DFT results

As measured, C (diamond, Fd-3m) has a highest zone-centre phonon of 1331 cm⁻¹ (Raman). With DFT (PBE), we obtain for lonsdaleite (carbon) (remark: without LO-TO splitting) a highest zone-center phonon of 1297 cm⁻¹.

Calculations on tetragonal InTlSe2 in I4/mcm, #140 ((001) plane strained biaxially by +1.5%) with LDA (VWN) yield a density of states within about 0.2 eV of the Fermi level of 0.253 states/eV per atom.

Calculations on PbMnO3 in P63/mmc with DFT (PBE) yield a volume of 13.1 Å³ per atom.

With PET-OMAD-S (machine-learned potential), we obtain for monoclinic K2SnGeCl6 in Pm, #6 ((100) plane strained biaxially by +1.5%) a volume of 30.0 Å³ per atom.

With DFT (r2SCAN), we obtain for corundum-type Mg4Ta2O9 an electron effective mass of 1.25 electron masses.

With DFT (r2SCAN), we obtain for rhombohedral Au2In3Sn in R-3m, #166 (R-3m atomic arrangement with 50% mixed pairs) a density of 9.871 g/cm³, a mean distance to the nearest neighbour of 2.846 Å, a lattice constant a of 4.670 Å and a lattice constant c of 45.80 Å.

In experiments on Cs3CeF6 (Fm-3m), the volume is 24.48 Å³/atom (diffraction). With DFT (r2SCAN), we obtain for Cs3CeF6 in Fm-3m a volume of 26.3 Å³ per atom.

With PET-OMat-S (machine-learned potential), we obtain for TaVIr2 in P4/mmm an elastic constant C44 of 134.8 GPa, a Poisson's ratio (Hill average) of 0.300, a longitudinal speed of sound in a polycrystal of 4.970 km/s, a transverse speed of sound in a polycrystal of 2.654 km/s and an elastic Debye temperature of 358.1 K.

Calculations on tetragonal LaYCu2Sb4 in P4mm, #99 ((110) plane strained biaxially by -1.2%) with DFT (PBEsol) yield a density of states within about 0.2 eV of the Fermi level of 0.311 states/eV per atom and a mean in-plane stress, positive in tension of -1.962 GPa.

Calculations on monoclinic Zn2As3I in C2/c, #15 with HSE06@PBE yield a calculated smallest direct gap of 1.860 eV.

Calculations on orthorhombic BaScInSi2 in Cmmm, #65 with DFT-LDA yield a density of states within about 0.2 eV of the Fermi level of 0.522 states/eV per atom.

With MACE-MPA-0 (machine-learned potential), we obtain for orthorhombic SnSi2O6 in C222, #21 ((001) plane strained biaxially by -0.8%) a volume of 16.4 Å³ per atom.

With DFT (PBEsol), we obtain for orthorhombic FePtPdNi in Pmmm, #47 a lattice constant a of 3.628 Å, a lattice constant b of 3.796 Å, a lattice constant c of 3.810 Å, a density of 13.17 g/cm³, a mean distance to the nearest neighbour of 2.625 Å and a shortest distance from Pt to its first shell of neighbours of 2.625 Å.

Calculations on NaInClI in P4/mmm with PET-MAD-S 1.6 (machine-learned potential) yield a bulk modulus of 18 GPa.

Calculations on LiNiOF in P4/nmm with DFT (r2SCAN) yield a largest spin moment on one atom of 1.690 μB.

With DFT (PBE), we obtain for monoclinic ordered NiSi0.75Ge0.25 in Pm, #6 ((001) plane strained biaxially by -0.75%) a density of states within about 0.2 eV of the Fermi level of 0.308 states/eV per atom, an energy relative to the unstrained cell of 1.139 meV/atom and a mean in-plane stress, positive in tension of -1.867 GPa.

Calculations on orthorhombic Au3Ag3Sn2 in Pmm2, #25 (using the Ni3Ag3Sn2 cell parameters) with DFT (PBEsol) yield a density of states within about 0.2 eV of the Fermi level of 0.240 states/eV per atom.

Calculations on a 2D sheet of AuCl (gold(I) chloride) (biaxially strained in plane by +1%) with SCAN (remark: doubtful: the differences between the cells may be largely numerical noise or rounding) yield an electron effective mass of 3.03 electron masses.

With DFT (PBE), we obtain for Ba2TiSnO6 in P4mm (+1% biaxial strain in the (001) plane) a lattice constant a of 5.840 Å, a lattice constant c of 4.178 Å, a density of 6.260 g/cm³, a mean distance to the nearest neighbour of 2.163 Å, a shortest distance from Ba to its first shell of neighbours of 2.892 Å and a longest distance from Ba to its first shell of neighbours of 2.985 Å.

With GFN1-xTB (tight binding), we obtain for GeSi5C6 in P3m1 a hole mass (harmonic mean over directions) of 0.939 m_e.

Calculations on BaSnN3 in Pm-3m (at 6 GPa) with DFT-LDA yield a density of states within about 0.2 eV of the Fermi level of 0.980 states/eV per atom.

With RPBE, we obtain for trigonal Li2ZrF6 (lithium hexafluorozirconate) in P-31m, #162 ((0001) plane strained biaxially by +0.5%) a calculated smallest direct gap of 7.021 eV.

With DFT (PBE), we obtain for Li4RuIrO6 in C2 a largest spin moment on one atom of 1.291 μB.

Calculations on a 2D sheet of YI3 (yttrium iodide) (using the BiI3 cell parameters) with DFT (PBE) yield a mean distance to the nearest neighbour of 3.053 Å, a height between the outermost atoms of 3.515 Å and a mean distance from the Y site to its 6 nearest neighbours of 3.053 Å.

With DFT (PBEsol), we obtain for orthorhombic In2Ga2AlN5 in Imm2, #44 an electron effective mass of 0.12 electron masses.

With DFT (PBEsol), we obtain for tetragonal Ba4Zr3SnO12 in P4/mmm, #123 an electron effective mass of 0.59 electron masses.

With vdW-DF-cx, we obtain for C15 CaIr2 in Fd-3m a formation energy of -0.41 eV per atom.

With WC+SOC, we obtain for CsRbH2 in P4/mmm a hole mass (harmonic mean over directions) of 0.423 m_e.

With DFT (PBEsol), we obtain for Ni2AgIn3 in Cmmm a density of states within about 0.2 eV of the Fermi level of 0.508 states/eV per atom.

With DFT-LDA, we obtain for orthorhombic Cs2Pb2Br5I in Cmmm, #65 ((010) plane strained biaxially by +1.6%) a calculated band gap of 1.35 eV.

In the lab, BaTiO3 (P4mm) shows a formation enthalpy of -394.8 kcal/mol. Calculations on cubic barium titanate with DFT (PBEsol) yield a formation energy of -3.22 eV per atom.

With DFT-LDA, we obtain for hexagonal In2GaAs3 in P6_3mc, #186 a volume of 25.8 Å³ per atom.